Calculated properties

W<sub>2</sub>Mo<sub>4</sub>CoRu<sub>3</sub> (Amm2) was studied in SevenNet-l3i5 (machine-learned potential), where its volume per atom equals 14.9 Å³ per atom.

Ag<sub>2</sub>ZnSiS<sub>2</sub>Se<sub>2</sub> (Fmm2) was studied in r²SCAN+SOC, where its volume per atom equals 22.4 Å³ per atom.

Within r2SCAN, ordered GaAs<sub>0.5</sub>P<sub>0.5</sub> (P-4m2) (4 + 4 superlattice) is found to have a volume per atom of 21.5 Å³ per atom.

Pt3Zn2Sb (P-3m1) was studied in PBEsol, where its volume per atom equals 16.0 Å³ per atom.

Within HSE12, Ta<sub>4</sub>Pd<sub>5</sub>Pt (Cmmm) is found to have a volume per atom of 15.8 Å³ per atom.

Within OFR2, CaMgAu<sub>2</sub> (P4/mmm) is found to have a volume per atom of 20.0 Å³ per atom.

Within PET-MAD-S 1.6 (machine-learned potential), ordered Ta<sub>2.5</sub>Nb<sub>0.5</sub>Si (P-4m2) is found to have a volume per atom of 16.6 Å³ per atom.

HfYB<sub>4</sub> (Pmmm) was studied in WC, where its volume per atom equals 10.8 Å³ per atom.

SrAgSb (P6<sub>3</sub>/mmc) was studied in mBEEF, where its volume per atom equals 28.8 Å³ per atom. As measured, it has a volume of 27.93 Å³/atom (diffraction).

ordered Cd<sub>0.125</sub>Zn<sub>0.875</sub>Se<sub>0.25</sub>Te<sub>0.75</sub> (Pmm2) (-1.6% biaxial strain in the (010) plane) was studied in r2SCAN, where its volume per atom equals 27.3 Å³ per atom.

Sr2In2O5 (I-42m) was studied in PBEsol, where its volume per atom equals 15.9 Å³ per atom. When Sr2In2O5 (Ima2) is measured, the volume is 15.46 Å³/atom (diffraction).

Within r2SCAN, MgGeN<sub>2</sub> (R3m) (+2% biaxial strain in the (10-10) plane) is found to have a volume per atom of 12.3 Å³ per atom.